## B6O (R-3m), -1.5% uniaxial strain along [0001]
DFT-r2SCAN results
volume: 7.2 Å³/atom
observed: unstrained B6O (R-3m): volume 7.34 Å³/atom (diffraction)

## ZrCaO2I2 (P4mm), at 0.5 GPa
DFT (LDA) results
volume: 20.9 Å³/atom

## hcp Mg (P63/mmc), -2.4% biaxial strain in the (11-20) plane
DFT-PBEsol results
volume: 21.8 Å³/atom
observed: unstrained Mg (P63/mmc): volume 23.79 Å³/atom (diffraction)

## ZrPbO3 (Amm2), -3% biaxial strain in the (001) plane
DFT-PBE results
volume: 14.5 Å³/atom
observed: unstrained ZrPbO3 (Amm2): volume 14.36 Å³/atom (diffraction)